First-principles data

Calculations on S1 Se1 W1 [P31m, #157] with HSE06 yield a calculated band gap E_g of 1.15 eV. As measured, S1 Se1 W1 (P3m1) has an optical gap of 1.89 eV (film, 1 layer, 4 K, reflectance contrast and photoluminescence).
Calculations on Hf3ZrC4 [Pm-3m] (spin-orbit: if heavy) with the Boltzmann equation for a metal (on r²SCAN's electron-phonon coupling, with PBEsol's spin-orbit correction) yield a resistivity due to electron-phonon scattering at 300 K of 16.91 μΩ·cm, a phonon-limited resistivity at 300 K along the most conductive direction (r2SCAN, with any spin-orbit correction) of 16.91 μΩ·cm, a resistivity anisotropy ρ_max/ρ_min (r2SCAN, with any spin-orbit correction) of 1.00, a r2SCAN electron mean free path at 300 K, including any spin-orbit correction of 23.5 nm, a Drude relaxation time at 300 K (r2SCAN, with any spin-orbit correction) of 28.7 fs and a r2SCAN resistivity of a square wire of width 8 nm at 300 K, including any spin-orbit correction of 47.0 μΩ·cm.
Calculations on N4 Rb2 Re1 Y1 [Pc, #7] with r²SCAN yield a high-frequency dielectric constant ε_∞ (r2SCAN) of 4.49.
With HSE06, we obtain for Be3 P4 Se1 Sn2 [I-4m2, #119] a smallest vertical energy difference, up to 5 eV, between the electron band and the next band near the conduction band edge in HSE06 of 0.17 eV.
With r²SCAN+rVV10, we obtain for As4 Br6 Cd1 Hg6 [Pa-3, #205] an average effective mass of the heavier carrier of 2.46 m_e.
Calculations on Al1 B2 Gd1 O6 [Ibam, #72] (temperature: 300) with r²SCAN yield a four-phonon scattering rate of heat-carrying phonons normalized to their total rate at 300 K (Boltzmann equation, r2SCAN functional) of 7.2 % and a MFP below which phonons contribute 50% of κ_lat at 300 K (r²SCAN, BTE) of 25.2 nm.
With G0W0 from r²SCAN, with spin-orbit coupling where it matters, averaged at 300 K, over all directions, we obtain for NaScS2 [R-3m] an average electron effective mass (G0W0) of 0.70 m_e.
With r²SCAN, we obtain for Au2 Si1 Te4 Zn1 (102) [I-4, #82] a specific surface energy of 0.24 J m⁻².
With HSE06, we obtain for Pb2PoTe [Fd-3m] a calculated band gap E_g of 0.88 eV.
Calculations on In2 Te4 Zn1 (101) [I-4, #82] with r²SCAN+rVV10 yield a specific surface energy of 0.47 J m⁻².
With optB86b-vdW, we obtain for AcMgSb2 [Pbcm] a net spin moment of 0.00 μB/atom.
Calculations on Hg1 Ni3 O8 Te2 [R-3m, #166] (temperature: 300) with Boltzmann equation in PET-OMat, on a structure that the potential relaxed and DFT didn't (remark: without scattering by spins) yield a MLIP-BTE κ_l ∥ b at 300 K of 5.24 W m-1 K-1 and a lattice thermal conductivity κ_L in the c direction at 300 K from the phonon BTE with a machine learning interatomic potential of 4.22 W m-1 K-1.
With r²SCAN+rVV10, we obtain for Ba1 Sn2 Te3 [P-3m1, #164] a net spin moment of 0.00 μB/atom.
Calculations on Au2 Ca1 O6 [P42/mnm, #136] with r²SCAN yield a ΔH_f of -0.50 eV atom⁻¹.
With r²SCAN, we obtain for CaF2 [Pnma] a net spin moment of 0.00 μB/atom.
Calculations on eta-Hf3N2 [R-3m] with r²SCAN yield a modulus of rigidity (G) of 152 GPa and a Young's modulus of elasticity of 371 GPa.
Calculations on Fe4 Mn5 Sb2 Se5 (001) [I4/mmm, #139] with r²SCAN yield a specific surface energy of 0.28 J m⁻².
Calculations on Ga8 Sn3 Te17 [P4, #75] (light: sun, lifetime: 1, gap: HSE06, bands: semilocal) with AMSET (on r²SCAN's bands) yield an electron mobility in the cell of 66.6 cm2/V·s and a hole drift mobility in the PV cell of 21.6 cm2/V·s.
Calculations on Ir1 O9 Ta3 [P63, #173] with r²SCANh yield a net spin moment of 0.00 μB/atom.
With r²SCAN, we obtain for the (01-11) surface of Zr2N2S [P-3m1] an E_vac − E_VBM of 5.32 eV.
With Boltzmann equation in r²SCAN, we obtain for B1 CdS (temperature: 300) a mode-averaged phonon linewidth normalized by frequency at 300 K with the r2SCAN meta-GGA of 11.9 %.
Calculations on the (113) surface of SbTe4 [C2/m] with r²SCAN+rVV10 yield a specific surface energy of 0.31 J m⁻².
With r²SCAN, we obtain for LiBaMgGaGeN4 [P2/m] a bulk modulus B of 110 GPa.
With r²SCAN, we obtain for NaCa3Gd4Ti3Ta4NbO28 [P1] a net spin moment of 0.00 μB/atom.